Simulation summary

When InAl6Sb7 (R3m) is calculated with GGA-PBEsol, the polycrystalline transverse sound velocity is 2.483 km/s and the ΘD (elastic) is 265.2 K.
When TaIrCoAl (R3m) is calculated with MS1, the magnetic moment per atom is 0.00 μB/atom.
When MgCd3 (I4/mmm) (cell parameters taken from MgAg3) is calculated with r²SCAN, the product of resistivity and electron mean free path in the ab plane is 8.608 10⁻¹⁶ Ω m² and the c-axis resistivity–mean free path product is 8.931 10⁻¹⁶ Ω m².
We ran PET-OMAD-S+D3(BJ) (machine-learned potential) on InAl2GaSb4 (I-4) and found that its average volume per atom is 29.2 Å³ per atom.
We ran PET-OMat-S (machine-learned potential) on NiSn2Pb2 (Immm) and found that its frequency of the highest optical mode at Γ in the computed cell is 191.7 cm⁻¹.
We ran PET-OMAD-S (machine-learned potential) on Ga4BNP4 (Cm) and found that its formation enthalpy is -0.30 eV atom⁻¹.
We ran TASK on LiScNiSi (F-43m) (ε_biax = +2.4% in the (001) plane) and found that its calculated lowest direct bandgap is 1.263 eV.
When Y2In2AlN5 (R-3m) (sheared by +3% between the [0001] and [11-20] axes) is calculated with r²SCAN, the lowest optical phonon frequency at Γ (imaginary shown as negative) is 75.72 cm⁻¹, the mean clamped-ion dielectric constant is 7.792 and the static refractive index n(0) averaged over directions is 2.791.
When GaAlB2As4 (Cm) (on the lattice of GaAlB2P4) is calculated with PET-MAD-S 1.6 (machine-learned potential), the lowest optical phonon frequency at Γ (imaginary shown as negative) is 69.97 cm⁻¹.
When BeSnPAs (I212121) is calculated with DD-RSH-CAM, the calculated lowest direct bandgap is 1.526 eV.
When YScIn2N4 (I-4m2) is calculated with MS0, the electron effective mass m* is 0.19 m0.
We ran r²SCAN on PdZn3 (Cmcm) and found that its a is 5.363 angstrom, its b-axis length is 9.424 angstrom, its c lattice constant is 4.426 angstrom, its density is 8.984 g/cc and its mean nearest-neighbour distance is 2.653 angstrom.
When AgMn2GaSe4 (I-42m) is calculated with AM05 (remark: not the ground state; doubtful: it includes the strain energy of another functional's geometry), the formation enthalpy is -0.32 eV atom⁻¹.
We ran GGA-PBEsol on nickel germanide (P2_13) and found that its average volume per atom is 12.6 Å³ per atom. As measured, NiGe (Pnma) has a volume of 13.40 Å³/atom (diffraction).
When hafnium germanate (Cmmm) (pressurized to 20 GPa) is calculated with DD-r2SCANH, the calculated lowest direct bandgap is 4.641 eV.
When BiAlPAs (P-4m2) (on the lattice of TlAlPAs) is calculated with rMS-RPBEl, the density of states N(E) averaged over approximately EF ± 0.2 eV is 0.179 states/eV per atom.
We ran rSCAN on GaAl2P2As (P3m1) (uniaxial strain ε = +2% along [11-20]) and found that its E_strain is 3.381 meV per atom and its uniaxial stress σ (positive in tension) is 2.546 GPa.
We ran r²SCAN on NaSnH (P2_1/m) and found that its formation enthalpy is -0.16 eV atom⁻¹.
We ran GGA-PBEsol on RaSnF6 (R-3) (remark: without LO-TO splitting) and found that its highest optical phonon frequency at Γ is 553 cm⁻¹.
We ran r2SCAN+SOC on RbNaPtF6 (P312) and found that its formation enthalpy is -2.34 eV atom⁻¹.
We ran mBJ on CsLiPdH2 (I4mm) and found that its direction-averaged hole mass mh (harmonic mean) is 0.496 m0.
We ran HISS on BaAs2InS4 (I222) (cell parameters taken from BaAu2InS4) and found that its calculated E_gap is 0.00 eV.
When KRbCdZn2Se4 (Cm) (cell parameters taken from KRbMgZn2Se4) is calculated with DD-RSH-CAM+SOC, the calculated E_gap is 2.92 eV.
When Be4CdS5 (I-4m2) is calculated with GGA-PBEsol, the incompressibility is 88 GPa.
When Lu3AsS2 (P-3m1) is calculated with PET-OMat-S (machine-learned potential), the formation enthalpy is -1.75 eV atom⁻¹.
When Ga2SeS4 (C2/m) is calculated with MACE-MPA-0+D3(BJ) (machine-learned potential) (remark: doubtful: the cell and its end members may not have kept one structure), the ΔE_mix vs. C2/m Ga2Se5 and C2/m Ga2S5 is -59.20 meV per atom.
When α-silver gallium oxide (R-3m) is calculated with M06-SX, the calculated E_gap is 2.44 eV. Experimentally, it has a band gap of 2.5 eV (3-layer polytype, powder, diffuse reflectance).
We ran GGA-PBEsol on CsK2As (Fm-3m) and found that its formation enthalpy is -0.30 eV atom⁻¹.
When selenium dioxide (P2_12_12_1) is calculated with rev-vdW-DF2, the average volume per atom is 14.5 Å³ per atom. In experiments on SeO2 (P42/mbc), the volume is 14.65 Å³/atom (173 K, diffraction).
When Nb5C2N3 (P-6m2) is calculated with PET-OMat-S (machine-learned potential), the elastic stiffness c44 is 155.2 GPa, the Voigt-Reuss-Hill Poisson ratio ν_VRH is 0.246, the vL (polycrystal) is 8.293 km/s, the polycrystalline transverse sound velocity is 4.814 km/s and the ΘD (elastic) is 707.1 K.
When titanium aluminide (P4/mmm) is calculated with OFR2, the density of states N(E) averaged over approximately EF ± 0.2 eV is 0.860 states/eV per atom.
We ran HSE on ScAlN2 (Pmc2_1) and found that its calculated lowest direct bandgap is 3.305 eV.